Calculated properties

With PBEsol, we obtain for rhombohedral Cu2LiSc4Zn (space group R-3m) a volume of 17.5 Å³ per atom.
Calculations on trigonal NbSSe3V (space group P3m1) with SevenNet-l3i5 (machine-learned potential) (remark: doubtful: it includes the strain energy of another functional's geometry) yield an energy of formation of -0.76 eV per atom.
Calculations on rhombohedral AuPSr2 (space group R3m) with PBEsol (remark: doubtful) yield a hole mass (harmonic mean over directions) of 1.591 m_e.
With PBEsol, we obtain for cubic Ba2BiO6Ru (space group Fm-3m) (remark: not the ground state) a volume of 15.1 Å³ per atom. Measurements on Ba2BiO6Ru (Cmcm) find a volume of 15.85 Å³/atom (293 K, diffraction).
With r2SCAN-L, we obtain for monoclinic ordered Sn0.375Ge0.625Te (space group Cm) (remark: doubtful: the gap is so narrow that the bands may be crossed or inverted) a calculated band gap of 0.14 eV.
Calculations on rhombohedral C2Ge2Si3 (space group R3m) with PBEsol yield a density of states within about 0.4 eV of the Fermi level of 0.178 states/eV per atom.
With r2SCAN, we obtain for tetragonal CoFe5Ni3Pt (space group P4mm) (+0.8% biaxial strain in the (001) plane) a net moment of 1.93 μB per atom.
With LDA, we obtain for PbPo (space group F-43m) an energy of formation of 0.07 eV per atom.
With LDA, we obtain for monoclinic ordered AlP0.6As0.4 (space group C2) a hole mass (harmonic mean over directions) of 0.305 m_e.
With LDA, we obtain for rhombohedral C2W (space group R-3m) a volume of 8.3 Å³ per atom.
Calculations on orthorhombic Co2TaY2 (space group Immm) with RPA@r2SCAN yield an energy of formation of -0.11 eV per atom.
With PET-OMat-S (machine-learned potential), we obtain for monoclinic Cu2HfSe3 (space group C2/m) a volume of 21.2 Å³ per atom.
With TASK, we obtain for LaAu2SbAs (space group P4/nmm) a density of states within about 0.2 eV of the Fermi level of 0.285 states/eV per atom.
With DD-r2SCANH, we obtain for triclinic C6H12N2PdS4 (space group P-1) a calculated band gap of 4.57 eV.
With rVV10, we obtain for triclinic C2H8ClNOGe (space group P-1) (at 4.5 GPa) a calculated band gap of 3.67 eV.
With PBEsol, we obtain for monoclinic sodium aurate (NaAuO2) (space group C2/m) a mean distance from the O site to its 2 nearest neighbours of 2.012 Å.